First-principles data

formula & space group & system & measured & method & volume per atom [Å^3/atom] \\
\hline
cubic Ti3Sn & Pm-3m & +1% strain applied along the [111] axis & - & HSE06 & 18 \\
trigonal Be3Hg2ZnS6 & P3m1 & -2.4% (0001) biaxial strain & - & r²SCAN & 18 \\
orthorhombic SrLuAgSe3 & Cmcm & - & - & BEEF-vdW & 26 \\
tetragonal GaAl2BN4 & I-4 & at a pressure of 4 GPa & - & GGA-PBEsol & 9 \\
RhCu5 & P4/mmm & - & - & HSEsol & 12 \\
orthorhombic SrPbHf2O6 & Imm2 & +2% strain applied along the [001] axis & - & MACE-MPA-0 (machine-learned potential) & 14 \\
Zr2Zn & I4/mmm & - & - & optB88-vdW & 21 \\
C15 TaCr2 & - & - & TaCr2 (P63/mmc): volume 14.11 Å³/atom (diffraction) & r2SCAN+SOC & 14 \\
monoclinic Li2HgSnSeTe3 & Cm & +1.6% strain applied along the [010] axis & - & LDA & 29 \\
H2Hg2O3 & P-3m1 & - & - & rVV10 & 12 \\
Pt3Cd & Pm-3m & - & - & PET-MAD-S 1.6 (machine-learned potential) & 16 \\
cubic NbCo2Cu & Fm-3m & -0.75% (001) biaxial strain & - & AM05 & 12 \\
orthorhombic FePd4Au & Pmmm & - & - & HSE06 & 15 \\
rock-salt indium monophosphide & - & - & InP (F-43m): volume 25.03 Å³/atom (diffraction) & r²SCAN & 21 \\
tetragonal Cs2NaLiS2 & P-4m2 & - & - & r²SCAN & 28 \\
trigonal Ti6O & P-31m & +2% (11-20) biaxial strain & unstrained Ti6O (P-31m): volume 15.43 Å³/atom (diffraction) & r²SCAN & 16 \\
HfTiSn2 & P4/mmm & - & - & r²SCAN & 21 \\
stannite-type Cu2HgGeS4 & - & - & volume 19.84 Å³/atom (diffraction) & PBE0 & 20 \\
orthorhombic Mg2PtO4 & Pbam & - & - & r²SCAN & 10 \\
hexagonal TaRuGe & P-6m2 & - & - & SG4 & 15 \\
D022 TaNi3 & I4/mmm & +2.4% (100) biaxial strain & unstrained TaNi3 (I4/mmm): volume 12.26 Å³/atom (diffraction) & r2SCAN+SOC & 12 \\
InGeS3 & C2/m & - & - & rVV10 & 23 \\
Cu3Al & Imm2 & - & - & r²SCAN & 12 \\
rhombohedral HfLi3CuZn & R3m & - & - & PET-OMat-S (machine-learned potential) & 15 \\
cubic BaAlZn2 & Fm-3m & - & - & WC & 23 \\
tetragonal CoPt5Fe2 & I4/mmm & - & - & r²SCAN & 14 \\
tetragonal Rh3PtAl4 & P4/mmm & - & - & BEEF-vdW & 14 \\
Sn2GeSi & P3m1 & - & - & PET-MAD-S 1.6 (machine-learned potential) & 28 \\
hexagonal WCu3 & P6_3/mmc & - & - & MACE-MPA-0 (machine-learned potential) & 13 \\
InGaN2 & R3m & - & - & PET-OMAD-S (machine-learned potential) & 13 \\
monoclinic PdAuZn & Cm & -1.5% (001) biaxial strain & - & LDA & 14 \\
hexagonal iridium monoboride (IrB) & P6_3/mmc & - & - & PBEsol+SOC & 10 \\